CaYNi2As2 [P-3m1, trigonal] / r²SCAN / mean density of states in a window of roughly ±0.4 eV centred on E_F: 0.491 states/eV per atom
ferroelectric lithium niobate, Bi dopant on a Li site, substitution level 1/8 / r2SCAN+rVV10 (remark: doubtful: the moment doesn't fit the electron count, so bands are partly filled on this k-mesh) / net magnetic moment of the simulation cell (spin only): 0.736 Bohr magnetons / maximum site-projected spin moment: 0.075 Bohr magnetons
Mg3TaPd4 [P4/mmm, tetragonal] / MACE-MPA-0 (machine-learned potential) / lowest ω_opt(Γ) (< 0 if imaginary): 54.50 cm⁻¹
ScSbTe [Pnma, orthorhombic], (100) surface, 15.0 Å thick / BEEF-vdW (remark: doubtful: it includes the strain energy of another functional's geometry) / γ_surf: 0.83 J/m²
D024 TiPt3 / r2SCAN+D3(BJ)-ATM+SOC / mean density of states in a window of roughly ±0.4 eV centred on E_F: 0.494 states/eV per atom
Cd5HgTe6 [C2, monoclinic] / GGA-PBEsol / polycrystalline transverse sound velocity: 1.512 km/s / Debye temperature Θ_D from the average sound velocity: 155.9 K
Ca2PtPd3Si4 [P-4m2, tetragonal], neutral Ca-on-Pd antisite defect (4-fold site), 40 atoms per supercell, pure elements as reference / SCAN+rVV10 (remark: doubtful: it includes the strain energy of another functional's geometry) / ΔE_f: 1.81 eV
VNi2Si3 [R3m, rhombohedral] / GGA-PBEsol / mean density of states in a window of roughly ±0.4 eV centred on E_F: 0.523 states/eV per atom
AgCuAl3 [I4mm, tetragonal], (110) surface, 5.9 Å thick / r2SCAN+D4 / E_vac − E_F: 4.44 eV
HP3-silicon disulfide / r²SCAN / lattice constant a: 5.544 angstrom / c: 8.695 angstrom [experiment: a = 5.42, c = 8.718 Å (diffraction)]
V8Co [I4/mmm, tetragonal] / MEAM (force field) / lowest ω_opt(Γ) (< 0 if imaginary): 114.6 cm⁻¹
ordered Hf1.75Ti1.25N4 [Pm, monoclinic] / v2-sregTM (remark: doubtful) / m_e*: 1.25 m0